Crystal & Symmetry & System & Functional & Remark & Mean atomic volume [Å3/atom] & experiment \\
\hline
SrCd2As2 & R-3m & - & PET-MAD-S 1.6 (machine-learned potential) & - & 27.7 & - \\
tetragonal Ni3Fe2 & I4/mmm, tetragonal & - & r²SCAN & - & 11.0 & - \\
TiPt2Se6 & P-3m1 & at 2 GPa & HSE06+D3(BJ) & - & 19.3 & - \\
MoTaNb2C2 & P3m1 & - & r2SCAN+rVV10 & - & 13.6 & - \\
ZnPbBiSb & Cc & - & r²SCAN & - & 34.5 & - \\
cubic TlLiCs2Cl6 & Fm-3m, cubic & - & PET-MAD-S 1.6 (machine-learned potential) & - & 28.3 & - \\
rhombohedral TaLaCa2O6 & R-3, rhombohedral & at 5 GPa & r2SCAN+SOC & - & 13.9 & - \\
monoclinic Sn3ZnPb2S6 & C2/m, monoclinic & - & SevenNet-l3i5 (machine-learned potential) & - & 25.4 & - \\
orthorhombic Sn2CaO5 & Cmcm, orthorhombic & - & SevenNet-l3i5 (machine-learned potential) & - & 14.8 & - \\
orthorhombic BiLi9Sb2 & Immm, orthorhombic & - & DFT-LDA & - & 16.8 & - \\
orthorhombic HRhSe2 & Pmn21, orthorhombic & - & DFT-LDA & - & 17.2 & - \\
rhombohedral Ga4CdP4S & R3m, rhombohedral & - & r²SCAN & - & 21.1 & - \\
TiMnAlGa & I4/mmm & - & r²SCAN & doubtful & 14.9 & - \\
rhombohedral SrBaSeTe & R3m, rhombohedral & - & SCAN & - & 37.0 & - \\
rhombohedral ScNa2O6I & R-3, rhombohedral & - & MACE-MPA-0 (machine-learned potential) & - & 12.2 & - \\
orthorhombic Ge3N2O3 & Cmcm, orthorhombic & - & MACE-MPA-0 (machine-learned potential) & - & 11.2 & - \\
monoclinic TaLi2NaSSe3 & Cm, monoclinic & - & GGA-PBEsol & - & 33.4 & - \\
Pt4Ge4TeS3 & R3 & - & GGA-PBEsol & - & 17.8 & - \\
tetragonal Ca2LiPO & P4/mmm, tetragonal & - & GGA-PBEsol & - & 16.8 & - \\
TaW5 & Cmmm & -2.4% uniaxial strain along [001] & r²SCAN & - & 16.0 & - \\
K2PtSe2 & Immm & - & PET-OMat-S (machine-learned potential) & - & 28.2 & - \\
orthorhombic Hg2ZnAu6Pt3 & Cmm2, orthorhombic & +1% biaxial strain in the (100) plane & HSEsol & - & 16.7 & - \\
hexagonal InYCO & P63mc, hexagonal & - & HSE & - & 15.5 & - \\
orthorhombic Al3TiRu2 & Amm2, orthorhombic & - & GGA-PBEsol & doubtful: it relaxed to a cell whose proportions differ from the given one's by over 8% & 14.1 & - \\
rhombohedral ScKSTe & R3m, rhombohedral & - & TM & - & 26.8 & - \\
tetragonal AlGa2InSb4 & I-4, tetragonal & - & GGA-PBEsol & - & 30.2 & - \\
cubic AlCuNiTi & F-43m, cubic & at 12 GPa & GGA-PBEsol & - & 12.0 & - \\
tetragonal Ga2CuTe4 & P-42m, tetragonal & - & GGA-PBEsol & - & 28.4 & - \\
trigonal Ga3AlS4F4 & P3m1, trigonal & - & rVV10 & - & 19.6 & - \\
Al2Ga2P3As & Fmm2 & - & GGA-PBEsol & - & 20.9 & - \\
brookite TiO2 & Pbca & -1.6% uniaxial strain along [001] & GFN1-xTB (tight binding) & - & 9.5 & unstrained TiO2 (Pbca): volume = 10.72 Å³/atom (diffraction) \\
tetragonal AlGa2Mo & I4/mmm, tetragonal & - & HSE & - & 14.8 & - \\